Relaxed structures from a DFT study of 2H-MoTe2 (P63/mmc) with N on 1% of the Te sites (2.6×10²⁰ cm⁻³); bulk layered crystal, periodic array of neutral dopants, at the undoped r2SCAN+rVV10 lattice

They can include metastable forms, forms that only their symmetry keeps from distorting, and reference structures, such as a clean host or a free molecule. Many lattices were held, and may come from another functional.

A doped cell (50 Mo, 1 N and 99 Te atoms, net moment 0.9 μB), relaxed in r2SCAN+rVV10 on the undoped crystal's lattice:
150
Lattice="0 0 -14.1809 8.8555 -15.3382 0 -8.8555 -15.3382 0" pbc="T T T"
Te 0 -26.573 -12.417
Te -1.772 -23.522 -12.423
Te 1.772 -23.522 -12.423
Te -3.544 -20.452 -12.428
Te 0 -20.454 -12.429
Te 3.544 -20.452 -12.428
Te -5.316 -17.383 -12.423
Te -1.773 -17.382 -12.429
Te 1.773 -17.382 -12.429
Te 5.316 -17.383 -12.423
Te -7.073 -14.322 -12.417
Te -3.544 -14.313 -12.423
Te 0 -14.314 -12.428
Te 3.544 -14.313 -12.423
Te 7.073 -14.322 -12.417
Te -5.315 -11.249 -12.422
Te -1.773 -11.249 -12.425
Te 1.773 -11.249 -12.425
Te 5.315 -11.249 -12.422
Te -3.544 -8.182 -12.425
Te 0 -8.18 -12.43
Te 3.544 -8.182 -12.425
Te -1.771 -5.111 -12.425
Te 1.771 -5.111 -12.425
Te 0 -2.043 -12.422
Mo 0 -28.631 -10.641
Mo -1.774 -25.564 -10.62
Mo 1.774 -25.564 -10.62
Mo -3.541 -22.495 -10.628
Mo 0 -22.498 -10.629
Mo 3.541 -22.495 -10.628
Mo -5.312 -19.428 -10.628
Mo -1.772 -19.429 -10.633
Mo 1.772 -19.429 -10.633
Mo 5.312 -19.428 -10.628
Mo -7.086 -16.363 -10.62
Mo -3.544 -16.36 -10.629
Mo 0 -16.36 -10.633
Mo 3.544 -16.36 -10.629
Mo 7.086 -16.363 -10.62
Mo -5.312 -13.291 -10.62
Mo -1.771 -13.294 -10.628
Mo 1.771 -13.294 -10.628
Mo 5.312 -13.291 -10.62
Mo -3.545 -10.227 -10.626
Mo 0 -10.224 -10.631
Mo 3.545 -10.227 -10.626
Mo -1.77 -7.158 -10.631
Mo 1.77 -7.158 -10.631
Mo 0 -4.087 -10.626
Te 0 -26.597 -8.831
Te -1.771 -23.518 -8.829
Te 1.771 -23.518 -8.829
Te -3.541 -20.45 -8.833
Te 3.541 -20.45 -8.833
Te 0 -20.45 -8.837
Te -5.313 -17.383 -8.829
Te -1.77 -17.384 -8.837
Te 1.77 -17.384 -8.837
Te 5.313 -17.383 -8.829
Te -7.094 -14.31 -8.831
Te -3.542 -14.316 -8.829
Te 0 -14.318 -8.833
Te 3.542 -14.316 -8.829
Te 7.094 -14.31 -8.831
Te -5.314 -11.248 -8.823
Te -1.77 -11.248 -8.834
Te 1.77 -11.248 -8.834
Te 5.314 -11.248 -8.823
Te -3.542 -8.179 -8.834
Te 0 -8.18 -8.834
Te 3.542 -8.179 -8.834
Te -1.772 -5.114 -8.834
Te 1.772 -5.114 -8.834
Te 0 -2.044 -8.823
Te -3.534 -22.515 -5.359
Te 0 -22.512 -5.366
Te 3.534 -22.515 -5.359
Te -5.325 -19.412 -5.359
Te -1.774 -19.43 -5.365
Te 1.774 -19.43 -5.365
Te 5.325 -19.412 -5.359
Te -3.556 -16.353 -5.366
Te 0 -16.357 -5.365
Te 3.556 -16.353 -5.366
Te -1.791 -13.291 -5.359
Te 1.791 -13.291 -5.359
Te -3.563 -10.238 -5.36
Te 0 -10.228 -5.355
Te 3.563 -10.238 -5.36
Te -1.774 -7.156 -5.355
Te 1.774 -7.156 -5.355
Te 0 -4.066 -5.36
Te -1.708 -25.651 -5.315
Te 1.708 -25.651 -5.315
Te -7.128 -16.262 -5.315
Te 7.128 -16.262 -5.315
Te -5.42 -13.304 -5.315
Te 5.42 -13.304 -5.315
N 0 -28.631 -4.328
Mo -1.755 -23.526 -3.56
Mo 1.755 -23.526 -3.56
Mo -3.546 -20.453 -3.572
Mo 0 -20.459 -3.572
Mo 3.546 -20.453 -3.572
Mo -5.312 -17.366 -3.56
Mo -1.778 -17.379 -3.572
Mo 1.778 -17.379 -3.572
Mo 5.312 -17.366 -3.56
Mo -3.557 -14.326 -3.56
Mo 0 -14.311 -3.572
Mo 3.557 -14.326 -3.56
Mo -1.784 -11.246 -3.564
Mo 1.784 -11.246 -3.564
Mo -3.547 -8.193 -3.564
Mo 0 -8.18 -3.563
Mo 3.547 -8.193 -3.564
Mo -1.763 -5.102 -3.564
Mo 1.763 -5.102 -3.564
Mo 0 -26.824 -3.489
Mo -7.29 -14.197 -3.489
Mo 7.29 -14.197 -3.489
Mo -5.32 -11.252 -3.546
Mo 5.32 -11.252 -3.546
Mo 0 -2.038 -3.546
Te -1.749 -25.578 -1.764
Te 1.749 -25.578 -1.764
Te -3.539 -22.5 -1.773
Te 0 -22.497 -1.763
Te 3.539 -22.5 -1.773
Te -5.315 -19.424 -1.773
Te -1.772 -19.429 -1.778
Te 1.772 -19.429 -1.778
Te 5.315 -19.424 -1.773
Te -3.543 -16.36 -1.763
Te 0 -16.359 -1.778
Te 3.543 -16.36 -1.763
Te -7.085 -16.335 -1.764
Te 7.085 -16.335 -1.764
Te -5.336 -13.305 -1.764
Te -1.776 -13.294 -1.773
Te 1.776 -13.294 -1.773
Te 5.336 -13.305 -1.764
Te -3.546 -10.228 -1.753
Te 0 -10.228 -1.771
Te 3.546 -10.228 -1.753
Te -1.774 -7.156 -1.771
Te 1.774 -7.156 -1.771
Te 0 -4.086 -1.753
Te 0 -28.631 -1.406
